Computed values

InScSTe2, atomically thin sheet, two layers, turned 180°, S over In
functional: PBE+D3(BJ)
remark: doubtful
work function: 4.6 eV

GeSb2STe3, sheet
functional: rev-vdW-DF2
remark: doubtful
ionization energy: 4.7 eV

ordered InTe0.5Se0.5, atomically thin sheet, two layers, parallel, Se over a hollow
functional: PBE+D3(BJ)
remark: doubtful
electron affinity: 4.3 eV

fcc Ca in Fm-3m, cubic
functional: PET-OMat-S (machine-learned potential)
volume: 42 Å³/atom
experiment: volume 43.63 Å³/atom (299 K, diffraction)

monoclinic PtPdTe2Se2 in Pm, monoclinic
functional: PBE+D3(BJ)
volume: 22 Å³/atom

tetragonal Re6GaIr in P4/mmm, tetragonal, 1 + 1 superlattice
functional: PBE
remark: doubtful: it includes the strain energy of another functional's geometry
energy of formation: 0.1 eV/atom

InGaSeTe, atomically thin sheet
functional: rev-vdW-DF2
remark: doubtful
electron affinity: 4.6 eV

BiSbSe3, atomically thin sheet
functional: SevenNet-l3i5+D3(BJ) (machine-learned potential)
energy of formation: -0.3 eV/atom

AlGaN2 in Pmm2, 3 + 3 superlattice
functional: PBE
mean distance from Ga to its 4 nearest neighbours: 1.962 Å

monoclinic Ge4S2TeSe in Pm, monoclinic, 3 + 3 superlattice
functional: LDA
remark: doubtful
hole mass (harmonic mean over directions): 0.093 m_e

trigonal WMoSeSTe2 in P3m1, trigonal, 2 + 2 superlattice
functional: LDA
remark: doubtful: the gap is so narrow that the bands may be inverted
hole mass (harmonic mean over directions): 1.181 m_e

BiSbSe2Te, atomically thin sheet, two layers, parallel, Se over Bi
functional: r2SCAN+D3(BJ)
binding energy of the two layers: 0.292 J/m²

PdFe2 in I4/mmm
functional: PW91
net moment: 1.9 μB/atom

monoclinic Au2CuPdIn3Sn in Pm, monoclinic, 2 + 2 superlattice
functional: PBE
density of states within about 0.4 eV of the Fermi level: 0.355 states/eV per atom

tetragonal Sn2Pb2Se2TeS in P4/mmm, tetragonal, 3 + 3 superlattice
functional: PET-OMat-S (machine-learned potential)
energy of formation: -0.4 eV/atom

AsSbSe2Te, atomically thin sheet, two layers, turned 180°, Se over Te
functional: SevenNet-0+D3(BJ) (machine-learned potential)
binding energy of the two layers: 0.469 J/m²

hexagonal BaAgBi in P63/mmc, hexagonal
functional: PBEsol
shear modulus (Hill average): 24.77 GPa
Young's modulus (Hill average): 61.47 GPa
elastic constant C11: 94.09 GPa
elastic constant C12: 35.80 GPa
elastic constant C13: 20.90 GPa
elastic constant C33: 44.10 GPa

CdF2, atomically thin sheet, two layers, turned 180°, F over Cd
functional: HSEsol
remark: doubtful
ionization energy: 10.1 eV

PbI2, sheet, two layers, parallel, I over a deeper I
functional: HSE03
calculated smallest direct gap: 3.010 eV

trigonal CdZn3Se2Te2 in P3m1, trigonal
functional: PET-OMat-S+D3(BJ) (machine-learned potential)
shear modulus (Hill average): 17.81 GPa
Young's modulus (Hill average): 47.78 GPa
elastic constant C11: 72.96 GPa
elastic constant C12: 38.97 GPa
elastic constant C13: 32.57 GPa
elastic constant C33: 99.36 GPa

tetragonal VCrS4 in I-4, tetragonal, 1 + 1 superlattice
functional: PBE
remark: doubtful: the average over energy may be far from the value at the Fermi level itself, and can even change the other way
density of states within about 0.4 eV of the Fermi level: 0.400 states/eV per atom
spin polarisation near the Fermi level: 92.13 %

trigonal PtSeTe in P3m1, trigonal
functional: LDA
remark: doubtful: it includes the strain energy of another functional's geometry
energy of formation: -0.4 eV/atom

tetragonal Zr2NiPtGe2 in P-4m2, tetragonal, 4 + 4 superlattice
functional: PBE
remark: doubtful: it includes the strain energy of another functional's geometry
energy of formation: -0.8 eV/atom

monoclinic ZrTiSiGe in Pm, monoclinic
functional: PET-MAD-S 1.6 (machine-learned potential)
shear modulus (Hill average): 79.81 GPa
Young's modulus (Hill average): 197.4 GPa
highest zone-centre vibration of the computed cell: 406.8 cm⁻¹
Poisson's ratio (Hill average): 0.237
longitudinal speed of sound in a polycrystal: 6.261 km/s
transverse speed of sound in a polycrystal: 3.677 km/s

ordered In0.5Ga0.5S, atomically thin sheet, two layers, turned 180°, S over In
functional: r2SCAN+D3(BJ)
remark: doubtful
electron affinity: 4.8 eV

Ag
functional: revPBE
volume: 18 Å³/atom
experiment: volume 16.87 Å³/atom (diffraction)

cubic LaAlO3 in Pm-3m, cubic
functional: PBEsol
energy of formation: -3.4 eV/atom
experiment: La2Al2O6 (R-3c): formation enthalpy -3588 kJ/mol (298 K)

GaTe, sheet, two layers, parallel, Te over Te
functional: r2SCAN
ionization energy: 5.3 eV

monoclinic Sn2Ge2SSe2Te in Pm, monoclinic, 2 + 2 superlattice
functional: GW (G0W0 from PBE)
calculated band gap: 0.6 eV

Bi2S3, sheet
functional: PBE+D3
energy of formation: -0.4 eV/atom

cubic ordered Hf0.5Zr0.5Co2 in F-43m, cubic, 1 + 1 superlattice
functional: PET-OMat-S (machine-learned potential)
volume: 14 Å³/atom

hexagonal Mn2CuCoGe2 in P-6m2, hexagonal
functional: PBEsol
remark: doubtful: it includes the strain energy of another functional's geometry
energy of formation: -0.1 eV/atom